BaHfSi3O9 (P-6c2): calculated and measured properties

### Lattice constant a
| source | value | notes |
|---|---|---|
| r2SCAN | 6.763 Å | calculated |
| lab | 6.773 Å | diffraction |

### Volume
| source | value | notes |
|---|---|---|
| BLYP | 14.91 Å³/atom | calculated |
| PBEsol | 14.11 Å³/atom | calculated |
| r2SCAN | 14.22 Å³/atom | calculated |
| PET-MAD-S 1.6 (machine-learned potential) | 14.2 Å³/atom | calculated |
| MACE-MPA-0 (machine-learned potential) | 14.67 Å³/atom | calculated |
| r²SCAN0 | 14.05 Å³/atom | calculated |
| lab | 14.20 Å³/atom | diffraction |

### Lattice constant c
| source | value | notes |
|---|---|---|
| r2SCAN | 10.01 Å | calculated |
| lab | 10.005 Å | diffraction |